Compound, Space group, System, Functional, Remark, Result, experimental value
Cd2SSe, P4/mmm, "(110) surface, 11.0 Å film", DFT (PBEsol), -, surface energy σ 0.3 J/m2, -
TaNbGa6 intermetallic, #12, "(010)-oriented surface, t_film = 7.7 Å", PET-MAD-S 1.6 (machine-learned potential), -, surface energy σ 1.6 J/m2, -
W2Ge3 (tungsten germanide), #139, "neutral W vacancy (V_{W}), 25-atom supercell", DFT (PBEsol), -, average displacement of first-nearest-neighbor atoms away from the defect site -0.008 Å; maximum host-atom displacement 0.119 Å, -
delafossite PdCoO2, #166, -, DFT (PBEsol), -, average volume per atom 10 A^3/atom, -
In5AlN6 (indium aluminum nitride), #156, "neutral N vacancy (V_{N}) (site 1 of 6), 36-atom cell, chemical potentials of the pure elements", DFT (PBE), -, E_f 1.3 eV, -
Cu2InGaSe4 (copper indium gallium selenide), #121, -, DFT (PBEsol), -, average volume per atom 23 A^3/atom, -
Fe2CoPd intermetallic, #123, "Al-on-Fe substitution (Al_{Fe}), substitution level 1/16", DFT (PBEsol), -, D(E) averaged from about 0.4 eV below to about 0.4 eV above E_F 0.813 states/eV per atom; spin polarization around the Fermi energy -53.40 %; total spin magnetic moment of the cell 56.88 μB; largest atomic spin magnetic moment 2.800 μB, -
Hg2Zn3S5, R3m, "(11-20) surface, 7.8 Å film", rev-vdW-DF2, doubtful: it includes the strain energy of another functional's geometry, surface energy σ 0.4 J/m2, -
ε-MoO3, -, "free-standing 2D crystal, 1L", rev-vdW-DF2, -, nearest-neighbor distance averaged over all atoms 1.769 Å; geometric thickness (center to center of the outermost atoms) 6.321 Å; lattice parameter along the a axis 3.689 Å; lattice parameter b 3.876 Å, -
Nb3AlCN3, #25, -, LAK, -, D(E) averaged from about 0.4 eV below to about 0.4 eV above E_F 0.318 states/eV per atom, -
Ir5CoAl6 intermetallic, #65, "(010)-oriented surface, t_film = 12.7 Å", DFT (LDA), -, D(E) averaged from about 0.2 eV below to about 0.2 eV above E_F 0.336 states/eV per atom; largest atomic spin magnetic moment 0.000 μB, -
1T-LiTiS2, #164, "(10-10)-oriented surface, t_film = 11.7 Å", DFT (PBE), -, work function 4.6 eV, -
beta-InSe, -, "Cl-on-Se substitution (Cl_{Se}), substitution level 1/16", r2SCAN+D4, "doubtful: the moment doesn't fit the electron count, so bands are partly filled on this k-mesh", calculated largest gap near E_F 0.609 eV; calculated gap between the highest occupied and lowest unoccupied levels 0.000 eV, "undoped InSe (P63/mmc): band gap 1.34 eV (12 K, photoluminescence)"
WMoTe4, -, sheet, LAK, -, ionisation energy 4.7 eV, -
low quartz (SiO2), -, "(0001)-oriented surface, t_film = 9.2 Å", DFT (PBE), -, E_vac − E_CBM 4.8 eV, "SiO2 (amorphous): electron affinity 0.9 eV (300 K, approximate)"
Zn3S2Se, #156, "neutral Zn vacancy (V_{Zn}) (site 2 of 6), 36-atom cell, chemical potentials of the pure elements", DFT (PBEsol), -, E_f 3.6 eV, -
Mg2Pt3O8 (magnesium platinum oxide), #166, "(0001)-oriented surface, t_film = 4.8 Å", MACE-MPA-0+D3(BJ) (machine-learned potential), -, surface energy σ 1.1 J/m2, -
2H delafossite CuGaO2, -, "neutral Cu-on-Ga antisite (Cu_{Ga}), 32-atom supercell", DFT (PBEsol), "doubtful: the moment doesn't fit the electron count, so bands are partly filled on this k-mesh", total spin magnetic moment of the cell 1.667 μB; largest atomic spin magnetic moment 0.726 μB, -
BiTeI, P3m1, "sheet, 2 layers", LDA (VWN), -, calculated lowest direct band-gap energy E_dir 1.318 eV, bulk BiTeI (P-3m1): band gap 0.38 eV
HgTe (mercury telluride), #216, "Bi-on-Te substitution (Bi_{Te}), Bi doping level: 6.25%", AM05, doubtful: the smearing may have much effect on the result, total spin magnetic moment of the cell 0.006 μB; largest atomic spin magnetic moment 0.001 μB, -
NiCuAl2 intermetallic, #8, -, BLYP, -, calculated energy band gap 0.0 eV, -
Mn2FeCoPd2Ni10, I4/mmm, -, PET-OMat-S (machine-learned potential), -, B_0 180 GPa, -
Ge3Si5, #6, "As-on-Si substitution (As_{Si}) (site 1 of 5), substitution level 1/20", AM05, doubtful: it includes the strain energy of another functional's geometry, substitutional energy 0.6 eV, -
YPb2TaO6 (yttrium lead tantalum oxide), #38, "neutral Pb vacancy (V_{Pb}), 30-atom supercell", DFT (PBE), -, average displacement of first-nearest-neighbor atoms away from the defect site 0.414 Å; maximum host-atom displacement 0.689 Å, -